Computed values

* MgO2 in Pa-3, start: r²SCAN: G₀W₀@r²SCAN minimum direct gap from r²SCAN-based G₀W₀ 8.28 eV, r2SCAN-based G0W0 direct–fundamental gap difference 0.13 eV [observed: MgO2 (Pa-3): optical gap 4.41 eV (nanostructure, UV-Vis absorption)]
* triclinic K5Mo4SbO16 in P-1, start: r²SCAN: G₀W₀@r²SCAN minimum direct gap from r²SCAN-based G₀W₀ 5.67 eV, r2SCAN-based G0W0 direct–fundamental gap difference 0.02 eV
* tetragonal Be2SiS4 in I-4: G₀W₀@r²SCAN minimum direct gap from r²SCAN-based G₀W₀ 4.23 eV, r2SCAN-based G0W0 direct–fundamental gap difference 0.00 eV
* CrVO4-type thallic phosphate, start: r²SCAN: G₀W₀@r²SCAN minimum direct gap from r²SCAN-based G₀W₀ 3.67 eV, r2SCAN-based G0W0 direct–fundamental gap difference 0.45 eV
* orthorhombic cadmium hafnate (CdHfO3) in Pnma, start: r²SCAN: G₀W₀@r²SCAN minimum direct gap from r²SCAN-based G₀W₀ 4.29 eV, r2SCAN-based G0W0 direct–fundamental gap difference 0.00 eV
* trigonal La5Nd3O12 in P3m1, start: r²SCAN: G₀W₀@r²SCAN (remark: 4f levels left out) minimum direct gap from r²SCAN-based G₀W₀ 5.88 eV, r2SCAN-based G0W0 direct–fundamental gap difference 0.19 eV
* pyrochlore yttrium digermanate in Fd-3m, start: r²SCAN: G₀W₀@r²SCAN minimum direct gap from r²SCAN-based G₀W₀ 6.10 eV, r2SCAN-based G0W0 direct–fundamental gap difference 0.16 eV
* Cd2TeS in R3m, start: r²SCAN: G₀W₀@r²SCAN minimum direct gap from r²SCAN-based G₀W₀ 1.16 eV, r2SCAN-based G0W0 direct–fundamental gap difference 0.00 eV
* In2Ga7AlAs10 in P1, start: r²SCAN: G₀W₀@r²SCAN minimum direct gap from r²SCAN-based G₀W₀ 1.42 eV, r2SCAN-based G0W0 direct–fundamental gap difference 0.00 eV
* cubic Ge12Si5 in Fd-3m, start: r²SCAN: G₀W₀@r²SCAN minimum direct gap from r²SCAN-based G₀W₀ 1.55 eV, r2SCAN-based G0W0 direct–fundamental gap difference 0.00 eV
* rhombohedral Zn3W3O8 in R3m, start: r²SCAN: G₀W₀@r²SCAN minimum direct gap from r²SCAN-based G₀W₀ 2.10 eV, r2SCAN-based G0W0 direct–fundamental gap difference 0.15 eV
* orthorhombic BaAu2SnSe4 in C2221, start: r²SCAN: G₀W₀@r²SCAN minimum direct gap from r²SCAN-based G₀W₀ 1.87 eV, r2SCAN-based G0W0 direct–fundamental gap difference 0.08 eV